Computed values

We ran rVV10 on monoclinic Mo$_{3}$Se$_{4}$TeS (Cm) and found that its ΔH$_{f}$ is -0.44 eV per atom.
When B2 TiRu (Pm-3m) is calculated with MS0, the ΔH$_{f}$ is -0.89 eV per atom. As measured, it has a formation enthalpy of -154 kJ/mol (by calorimetry).
We ran TM on orthorhombic CuPbSeTe (Amm2) (remark: doubtful: it includes the strain energy of another functional's geometry) and found that its ΔH$_{f}$ is -0.10 eV per atom.
We ran SevenNet-l3i5 (machine-learned potential) on monoclinic InScGe$_{2}$O$_{7}$ (C2) and found that its ΔH$_{f}$ is -2.08 eV per atom.
When trigonal Sn$_{3}$STe$_{5}$ (P3m1) is calculated with HSE06 hybrid DFT (remark: doubtful: it includes the strain energy of another functional's geometry), the ΔH$_{f}$ is -0.03 eV per atom.
When rhombohedral CdSiS$_{3}$ (R-3) is calculated with r2SCAN+D3(BJ)-ATM (remark: doubtful: it includes the strain energy of another functional's geometry), the ΔH$_{f}$ is -0.69 eV per atom.
We ran MS2 on orthorhombic Al$_{3}$PAs$_{2}$ (Imm2) (remark: doubtful: it includes the strain energy of another functional's geometry) and found that its ΔH$_{f}$ is -0.65 eV per atom.
When tetragonal ruthenium silicide (RuSi$_{2}$) (I4/mcm) is calculated with r2SCAN meta-GGA, the ΔH$_{f}$ is -0.26 eV per atom. Measurements on RuSi2 (phase not stated) find a formation enthalpy of -16 kcal/mol (298 K).
When tetragonal intermetallic AgPtCu (P4/nmm) is calculated with DFT-LDA, the ΔH$_{f}$ is -0.04 eV per atom.
When Sc2TiCu3 (Cmmm) is calculated with MACE-MPA-0 (machine-learned potential), the ΔH$_{f}$ is -0.19 eV per atom.
When SnGe2SiO8 (C2/m) is calculated with r2SCAN meta-GGA, the ΔH$_{f}$ is -2.08 eV per atom.
When TlCdInI6 (P312) is calculated with DFT (PBEsol), the ΔH$_{f}$ is -0.72 eV per atom.